How well do first-principles methods describe Na2SeO4 (Fddd)?

Volume: calculated: r2SCAN 13.77 Å³/atom; HSE06 14.11 Å³/atom; PBE 14.65 Å³/atom; LDA 13.22 Å³/atom; MACE-MPA-0 (machine-learned potential) 14.68 Å³/atom; r²SCAN+rVV10 13.49 Å³/atom; PET-OMat-S (machine-learned potential) 14.62 Å³/atom; SevenNet-l3i5 (machine-learned potential) 14.63 Å³/atom; MACE-MPA-0+D3(BJ) (machine-learned potential) 14.04 Å³/atom; PBE+D3(BJ) 14.17 Å³/atom; PBEsol 13.98 Å³/atom; the RPA on the volume (on PBEsol's orbitals) 13.83 Å³/atom | expt.: 13.94 Å³/atom (diffraction)
Density: calculated: HSE06 3.18 g/cm³; r²SCAN+rVV10 3.32 g/cm³; r2SCAN 3.26 g/cm³; LDA 3.414 g/cm³; PBE 3.06 g/cm³ | expt.: 3.213 g/cm³ (orthorhombic); 3.21 g/cm³ (290 K); 3.2 g/cm³
Formation energy: calculated: r²SCAN+rVV10 -1.526 eV/atom; LDA -1.603 eV/atom; HSE06 -1.394 eV/atom; MACE-MPA-0 (machine-learned potential) -1.51 eV/atom; PBEsol -1.407 eV/atom; SevenNet-l3i5 (machine-learned potential) -1.36 eV/atom; PBE -1.367 eV/atom; r2SCAN -1.49 eV/atom | expt.: -254 kcal/mol, or -1.57 eV/atom (formation enthalpy, 298 K); -1080 kJ/mol, or -1.599 eV/atom (formation enthalpy, orthorhombic, 298 K)